Simulation summary

SCAN+rVV10 gives wurtzite SiC (-1.2% strain applied along the [1-100] axis) a volume of 10.2 Å³ per atom. As measured, unstrained SiC (P63mc) has a volume of 10.34 Å³/atom (diffraction).
PET-MAD-S 1.6 (machine-learned potential) gives Y2PdAl6 in P-3m1, No. 164 a shear modulus (Hill average) of 47.95 GPa, a Young's modulus (Hill average) of 119.7 GPa, an elastic constant C11 of 148.6 GPa, an elastic constant C12 of 30.09 GPa, an elastic constant C13 of 54.62 GPa and an elastic constant C33 of 136.7 GPa.
PET-OMAD-S (machine-learned potential) gives In6PAs5 in C222 a volume of 27.8 Å³ per atom.
PBEsol predicts that Cs2NaRhI4Br2 in C2/m (on the lattice of Rb2NaRhI4Br2) has a lowest optical phonon at the zone centre (negative if imaginary) of 23.79 cm⁻¹, a mean electronic relative permittivity of 4.265 and a long-wavelength refractive index (mean over directions) of 2.065.